Calculated properties

In4GaSb5 (space group Cm), -2.4% biaxial strain in the (001) plane by SevenNet-l3i5 (machine-learned potential) => ΔE vs. the undeformed cell 6.473 meV per atom, avg. in-plane stress (+ = tension) -1.234 GPa
MnFe₄Pt₂Ni₃ (space group Pm) by DFT (PBEsol) => net magnetic moment μ 1.7 Bohr magnetons per atom
W₂CoPt (space group Pmm2) by DFT (PBEsol) => density of electronic states g(E) within roughly 0.2 eV on either side of the Fermi level 0.566 states/eV per atom, average band velocity magnitude at EF 4.443 10⁵ m/s
V₂FeNiS₂ (space group Pm) by DFT (PBE) => atomic volume 13 Å³ per atom
rock-salt lithium chloride, biaxial ε∥ = +2%, (001) plane by PBE+D3(BJ) => ΔE vs. the undeformed cell 2.094 meV per atom, avg. in-plane stress (+ = tension) 1.416 GPa
AlIn₃Sb₂Bi₂ (space group Fmm2) by DFT (PBE) => atomic volume 30 Å³ per atom
In2GaAlO6 (space group Cm), +2% biaxial strain in the (001) plane by DFT (PBEsol) => longest In–neighbour distance in the first coordination sphere 2.277 Å, out-of-plane strain ε⊥ for the (001) orientation -1.697 %
Ta₂Cr₃CN₄ (space group Amm2) by PET-OMat-S (machine-learned potential) => min. optical phonon freq. at Γ (imag. as negative) 103.6 1/cm
VWN2 (space group Imm2), +2% biaxial strain in the (010) plane, other dimensions held by DFT (PBEsol) => mean nearest-neighbor separation 2.128 Å, shortest bond length from N to its first coordination sphere 2.125 Å, longest N–neighbour distance in the first coordination sphere 2.151 Å
SrPb (space group Cmcm) by MACE-MPA-0 (machine-learned potential) => atomic volume 37 Å³ per atom; vs measured: volume 35.66 Å³/atom (diffraction)
CaBe₂As₂ (space group P3̄m1), +2% axial strain along [0001] at fixed cross-section by r2SCAN meta-GGA (remark: without LO-TO splitting) => highest Γ-point phonon frequency 461 1/cm
Cd₂PCl, 2D sheet, uniaxial strain εyy = +2.4%, y in-plane and ⊥ shortest lattice vector by DFT (PBE) => ΔE vs. the undeformed cell 1.617 meV per atom, in-plane uniaxial stress (+ tensile, − compressive) 0.655 N/m